According to r2SCAN, As2Pt (Pa-3, #205) has a linear pressure coefficient of E_g of 31.0 meV/GPa, a theoretical dE_g/d ln V of -4.73 eV, a theoretical slope of the minimum direct gap vs. ln(V/V_0) of -6.11 eV and a bulk modulus of elasticity of 153 GPa. Experimentally, it has a bulk modulus of 224 GPa (cubic pyrite, powder, synchrotron X-ray diffraction in diamond anvil cell).
At the r2SCAN level, AlGaS4Zn (I-4, #82) shows a linear pressure coefficient of E_g of 75.6 meV/GPa, a theoretical dE_g/d ln V of -3.87 eV, a theoretical slope of the minimum direct gap vs. ln(V/V_0) of -3.87 eV and a bulk modulus of elasticity of 51.3 GPa.